Computed values

We ran HSE06 hybrid DFT on tetragonal NbMo4Pt2Ru (P-4m2, tetragonal) (remark: without LO-TO splitting) and found that its ω_max(Γ) is 272 cm^-1.

When chalcopyrite CuAlSe2 (I-42d, tetragonal) is calculated with DD-PBE0, the calculated E_g is 1.95 eV. Experiment gives CuAlSe2 (I-42d) a band gap of 2.61 eV (diffuse reflectance).

When tetragonal Ag2ZnSiS4 (I-42m, tetragonal) is calculated with DFT (PBEsol), the effective mass of electrons is 0.19 mₑ.

When InAl2P3 (I-4m2) (+2% uniaxial strain along [001]) is calculated with GFN1-xTB (tight binding), the strain-induced change in total energy is 1.562 meV per atom and the σ (uniaxial, tension positive) is 1.108 GPa.

We ran r2SCAN meta-GGA on orthorhombic Ca3SiS (Imma, orthorhombic) and found that its average volume per atom is 28.3 Å³ per atom.

We ran DFT (PBEsol) on Y2ScZn3 (P4/mmm) and found that its bulk resistivity × MFP, basal plane is 11.08 10⁻¹⁶ Ω m², its (ρλ)_c is 15.36 10⁻¹⁶ Ω m², its Poisson's ratio ν_H in the Hill approximation is 0.280, its longitudinal wave velocity of the polycrystalline aggregate is 4.625 km/s, its polycrystalline transverse sound velocity is 2.558 km/s and its Debye temperature Θ_D from the average sound velocity is 310.0 K.

We ran r2SCAN+D4 on rhombohedral Bi2S3 (R-3c, rhombohedral) and found that its calculated E_g is 1.24 eV. Experimentally, Bi2S3 (Pnma) has a band gap of 1.3 eV (298 K).

When orthorhombic HgZn3S2Se2 (Cmm2, orthorhombic) is calculated with MACE-MPA-0 (machine-learned potential), the ΔH_f is -0.60 eV per atom.

We ran r2SCAN meta-GGA on monoclinic CaHfGeO5 (C2/c, monoclinic) and found that its shortest Ca–neighbor distance in the first coordination shell is 2.237 Å and its maximum first-shell bond length around calcium is 2.777 Å.

We ran r2SCAN meta-GGA on orthorhombic ordered Sn0.5Ge0.25Si0.25 (Pmm2, orthorhombic) (under biaxial strain of -0.75% in the (001) plane) and found that its unit cell dimension a is 4.210 Å, its cell parameter along the b axis is 4.266 Å, its lattice parameter c is 6.153 Å, its volumetric mass density is 5.081 g cm⁻³, its mean nearest-neighbour (NN) spacing is 2.550 Å and its shortest Sn–neighbor distance in the first coordination shell is 2.601 Å.

When In4B2As3Sb3 (P3m1) is calculated with PET-OMat-S (machine-learned potential), the second-order elastic constant C11 is 41.27 GPa, the second-order elastic constant C12 is 41.44 GPa, the second-order elastic constant C13 is 40.04 GPa, the second-order elastic constant C33 is 105.4 GPa and the second-order elastic constant C44 is 18.50 GPa.

We ran DFT (PBEsol) on monoclinic NaMnO2 (P2/c, monoclinic) and found that its total magnetic moment per atom is 0.00 Bohr magnetons per atom.

When tetragonal Sr2Cu2NiO2Se2 (I4/mmm, tetragonal) is calculated with DFT (PBEsol) (remark: without LO-TO splitting), the ω_max(Γ) is 508 cm^-1.

We ran r2SCAN+D3(BJ) on monoclinic W2SnS3Se3 (Cm, monoclinic) and found that its directionally averaged hole effective mass (harmonic mean) is 0.806 mₑ.

We ran DFT-LDA on trigonal Hf2ZrTaN4 (P3m1, trigonal) and found that its electronic DOS in a window of about ±0.2 eV centered on the Fermi energy is 0.343 states/eV per atom.

We ran r2SCAN meta-GGA on monoclinic Mg2CdZnTe4 (Cm, monoclinic) (uniaxially strained by +1.5% along [010]) and found that its strain-induced change in total energy is 0.966 meV per atom and its σ (uniaxial, tension positive) is 0.622 GPa.